DFT results

* Cd2 Te3 Zn1 in P3m1: GGA-PBEsol computed band gap 0.65 eV
* Al3 Cu1 Pt2 in P$\bar{3}$m1: HSE volume 14.0 Å³/atom
* Be2 Mg2 Se3 Te1 in R3m, +1% uniaxial deformation along [1$\bar{1}$00]: r²SCAN energy relative to the unstrained cell 0.468 meV/atom, uniaxial stress, positive in tension 0.644 GPa
* LaIr2SiAs in I4mm: HSE computed band gap 0.00 eV
* Cd4 S2 Te3 Zn1 in R3m: GGA-PBEsol (remark: without LO-TO splitting) top optical phonon 303 cm-1
* Al3 Cu1 Ir2 Zr3 in P$\bar{6}$2m: r²SCAN density 8.682 g/cm³, mean distance to the nearest neighbour 2.645 Å, lattice constant a 7.164 Å, lattice constant c 3.453 Å, mean distance from the Cu site to its 6 nearest neighbours 2.504 Å
* Zr4SbC2As in P-6m2: HSE03 (remark: doubtful: the average over energy may be far from the value at the Fermi level itself, and can even change the other way) density of states within about 0.2 eV of the Fermi level 0.466 states/eV per atom
* Fe1 Sc5 Se6 in P$\bar{3}$1m: r²SCAN (remark: not the ground state) computed band gap 0.00 eV
* rutile GeO$_2$: rigid-ion Morse (force field) volume 9.4 Å³/atom; vs measured: volume = 9.26 Å³/atom (diffraction)
* C1 Sc3 in R$\bar{3}$c: SevenNet-0 (machine-learned potential) elastic constant C44 27.63 GPa, Poisson's ratio (Hill average) 0.355, longitudinal speed of sound in a polycrystal 5.909 km/s, transverse speed of sound in a polycrystal 2.800 km/s, elastic Debye temperature 346.8 K
* As1 Ba2 Lu1 O6 in Fm$\bar{3}$m: GGA-PBEsol bulk modulus 155 GPa
* PbGe2S6 in Fdd2: r²SCAN (remark: without LO-TO splitting) top optical phonon 426 cm-1
* Mg4La in I4/m: GGA-PBEsol phonon-limited resistivity at 300 K 46.9 μΩ cm
* C3 S1 Se2 Y6 in C2/m, under 1.5 GPa pressure: HSE computed band gap 0.36 eV
* S2 Se3 Zn5 in Imm2, uniaxially strained by +2.4% along [010], zero transverse strain: GGA-PBEsol lowest optical phonon at the zone centre (negative if imaginary) 56.69 cm⁻¹, mean electronic relative permittivity 6.926, long-wavelength refractive index (mean over directions) 2.632
* Al1 Br1 Cl1 I1 in P1: MACE-MPA-0+D3(BJ) (machine-learned potential) volume 28.7 Å³/atom